DFT results

We ran BLYP on triclinic HfNb3PtIn (space group P1) and found that its calculated band gap is 0.00 eV.
We ran PBE0-1/3 on orthorhombic MgAlGaO4 (space group Cmc21) and found that its calculated band gap is 7.49 eV.
We ran B3PW91 on tetragonal Cu2CaGeSe4 (space group I-42m) and found that its calculated band gap is 2.06 eV.
We ran DFT (LDA) on trigonal Ca2In2S5 (space group P-3m1) and found that its calculated band gap is 0.61 eV.
We ran DD-r²SCANH on orthorhombic SrCa2O3 (space group Immm) and found that its calculated band gap is 5.45 eV.
When wurtzite boron arsenide (space group P63mc) (-4.5% axial strain in the [0001] direction) is calculated with CAM-B3LYP, the calculated band gap is 4.36 eV. Measurements on unstrained BAs (cubic (zinc blende), F-43m) find a band gap of 1.82 eV (single crystal, 300 K, UV-visible absorption).
We ran hybrid DFT (HSE06) on tetragonal Ba2Sc2O5 (space group P4/mmm) (constrained to the Ba2In2O5 lattice) and found that its calculated band gap is 2.91 eV.
We ran hybrid DFT (HSE06) on trigonal calcium magnesium nitride (space group P-3m1) (-2.25% axial strain in the [0001] direction) and found that its calculated band gap is 3.36 eV. As measured, unstrained CaMg2N2 (P-3m1) has a band gap of 3.25 eV (powder, optical reflectance).
We ran PBEsol0 on ZnO (space group F-43m) and found that its calculated band gap is 3.07 eV. When it is measured, the band gap is 3.27 eV (zinc blende).
We ran DD-r²SCANH on trigonal Be6S5O (space group P31m) (+1.6% equibiaxial strain in (0001), other strain components zero) and found that its calculated band gap is 5.27 eV.
When tetragonal ZrMo2CN2 (space group I4mm) (constrained to the ZrNb2CN2 lattice) is calculated with rMS-RPBEl, the calculated band gap is 0.00 eV.
When orthorhombic W3MoS8 (space group Pmm2) is calculated with HSE06+D3(BJ), the calculated band gap is 1.24 eV. Measurements on Mo0.25W0.75S2 (alloy, P63/mmc) find a band gap of 2.27 eV (1 layer, 300 K, scanning tunnelling spectroscopy).
We ran HISS on Rb2K2BeAs2 (space group R-3m) and found that its calculated band gap is 1.58 eV.
We ran DFT (r2SCAN) on rhombohedral In2GaAl2Sb5 (space group R3m) (P = 1 GPa) and found that its calculated band gap is 0.28 eV.
We ran DFT-PBEsol on Cs3Cl2I (space group P-3m1) and found that its calculated band gap is 3.90 eV.
When tetragonal Au2InAlTe4 (space group I-4) is calculated with OFR2, the calculated band gap is 0.00 eV.
When RuO2 (space group P42/mnm) (+1.5% uniaxial strain along [100]) is calculated with hybrid DFT (HSE06), the calculated band gap is 0.00 eV. Experiment gives unstrained RuO2 (rutile, P42/mnm) a band gap of 0 eV (metallic, no gap).
When tetragonal Sr3BN3 (space group P4/mmm) is calculated with hybrid DFT (HSE06), the calculated band gap is 1.36 eV.
We ran GW (G0W0@HSE06) on Rb2SCl4IBr (space group I4mm) and found that its calculated band gap is 3.31 eV.
When tetragonal MgAg2SnS4 (space group P-42m) is calculated with r²SCAN+D3(BJ), the calculated band gap is 0.93 eV.
We ran hybrid DFT (HSE06) on CuAl3 (space group P21/m) and found that its calculated band gap is 0.00 eV.
When orthorhombic MgGeZn2SO3 (space group Pmm2) is calculated with hybrid DFT (HSE06), the calculated band gap is 3.25 eV.
When hexagonal NaAcSbH (space group P-6m2) (+1% axial strain in the [0001] direction) is calculated with DSH+SOC, the calculated band gap is 1.36 eV.
When orthorhombic sulphur trioxide (space group Pnma) is calculated with HSE12s+SOC (remark: doubtful: it relaxed to a cell whose proportions differ from the given one's by over 8%), the calculated band gap is 2.96 eV.
When KLuO2 (space group P63/mmc) (on the lattice of KYO2) is calculated with hybrid DFT (HSE06), the calculated band gap is 5.04 eV.
When tetragonal ZrTaFe2 (space group P4/mmm) (constrained to the ZrTaRu2 lattice) is calculated with HISS, the calculated band gap is 0.00 eV.
We ran hybrid DFT (HSE06) on orthorhombic Ga3AlP3N (space group Pmm2) and found that its calculated band gap is 0.65 eV.
We ran DFT (r2SCAN) on tetragonal In4GeS3 (space group I4/mmm) (-1% axial strain in the [100] direction) and found that its calculated band gap is 0.00 eV.
We ran DD-r²SCANH on beta-aluminium titanate (space group Cmcm) (under biaxial strain of +1.5% in the (100) plane) and found that its calculated band gap is 5.97 eV.
When tetragonal Ni6SiSb (space group P4/mmm) is calculated with r²SCAN+rVV10, the calculated band gap is 0.00 eV.
We ran DD-RSH-CAM on tetragonal AuGaS2 (space group P42/m) and found that its calculated band gap is 4.91 eV.
When monoclinic Cd3NCl2I (space group Pm) is calculated with hybrid DFT (HSE06), the calculated band gap is 1.96 eV.